Computed values

Crystal & Symmetry & Case & Functional & Remark & ω_max(Γ) [cm^-1] & measured \\
\hline
WRu3Si4 & R3 & - & PET-MAD-S 1.6 (machine-learned potential) & without LO-TO splitting & 416 & - \\
N & P6₃/mmc & - & BEEF-vdW & without LO-TO splitting & 2429 & N2 (Pa-3): highest zone-centre phonon 2328 cm⁻¹ (Raman) \\
Al₂GaSc₂N₅ & R3m & - & DFT-PBEsol & without LO-TO splitting & 730 & - \\
AlInZn₃S₆ & R3m & on the lattice of Zn3GaAlS6 & rVV10 & without LO-TO splitting & 415 & - \\
Pb4MgTeSe4 & I4/m & on the lattice of Pb4CdTeSe4 & PET-OMAD-S (machine-learned potential) & without LO-TO splitting & 160 & - \\
BiInScO₂ & I4mm & -1.2% biaxial strain in the (001) plane & DFT-r2SCAN & without LO-TO splitting & 578 & - \\
PbSi₃Ge₄ & R3m & - & PET-OMAD-S (machine-learned potential) & without LO-TO splitting & 382 & - \\
SnGe & P3m1 & - & DFT-r2SCAN & without LO-TO splitting & 254 & - \\
ordered In₀.₂Ga₀.₈Sb & R3m & +2.4% biaxial strain in the (0001) plane & CHGNet 0.3.0 (machine-learned potential) & without LO-TO splitting & 131 & - \\
Ag₄Nb & I4/m & - & DFT-PBEsol & without LO-TO splitting & 186 & - \\
SnAu₂BaO₂Se₂ & C2 & - & DFT-PBEsol & without LO-TO splitting & 565 & - \\
LiRbSe & P4/nmm & - & DFT-PBEsol & without LO-TO splitting & 359 & - \\
SnGe5C2 & R3m & +1.5% biaxial strain in the (0001) plane, other dimensions held & DFT-PBEsol & without LO-TO splitting & 874 & - \\
Mg₂Rb₂AsSb & P4mm & - & DFT-PBEsol & without LO-TO splitting & 272 & - \\
TlLi₂AsI₆ & R-3 & +2% uniaxial strain along [0001], other dimensions held & DFT-PBEsol & without LO-TO splitting & 250 & - \\
Au₂NbZr₅ & P-4m2 & - & DFT-r2SCAN & without LO-TO splitting & 257 & - \\
FeSr₂O₂F₂ & I4/mmm & -1.2% uniaxial strain along [110] & PET-OMat-S (machine-learned potential) & without LO-TO splitting & 501 & - \\
RhPS & P2₁3 & - & DFT-r2SCAN & without LO-TO splitting & 467 & - \\
Hg₈S₃SeTe₄ & P3m1 & - & DFT-PBEsol & without LO-TO splitting & 250 & - \\
InPd & Pm-3m & -1.6% uniaxial strain along [110] & SevenNet-l3i5 (machine-learned potential) & without LO-TO splitting & 127 & - \\
Ge₃Sn₂Se₄Te & R3m & - & PET-OMAD-S (machine-learned potential) & without LO-TO splitting & 184 & - \\
Sc₄AsSe₃ & Cmmm & +1% biaxial strain in the (001) plane & PET-OMat-S (machine-learned potential) & without LO-TO splitting & 249 & - \\
Sn₂Si₃C₄Ge & P3m1 & +1% uniaxial strain along [11-20], other dimensions held & DFT-r2SCAN & without LO-TO splitting & 813 & - \\
NbRb₃SeTe₃ & R3m & +2.4% biaxial strain in the (0001) plane, other dimensions held & DFT-r2SCAN & without LO-TO splitting & 316 & - \\
Sr4ZnIn & P4/mmm & -2.4% uniaxial strain along [001] & DFT-r2SCAN & without LO-TO splitting & 115 & - \\
La2Ni3Ge & P-6m2 & - & DFT-PBEsol & without LO-TO splitting & 250 & - \\
Na₃TeO₃F₃ & R3 & - & r2SCAN+D4 & without LO-TO splitting & 793 & - \\
Ga₆P₃AsSb₂ & P3m1 & - & PET-OMAD-S (machine-learned potential) & without LO-TO splitting & 356 & - \\
AuCo₄Lu & F-43m & - & DFT-HSE06 & without LO-TO splitting & 291 & - \\
AuSrSi & P-6m2 & - & DFT-PBEsol & without LO-TO splitting & 291 & - \\
ScCsS₂ & P6₃/mmc & - & DFT-r2SCAN & without LO-TO splitting & 364 & - \\
B₃As₂Sb & I-4m2 & +4.5% shear strain between [001] and [110] & DFT-r2SCAN & without LO-TO splitting & 702 & - \\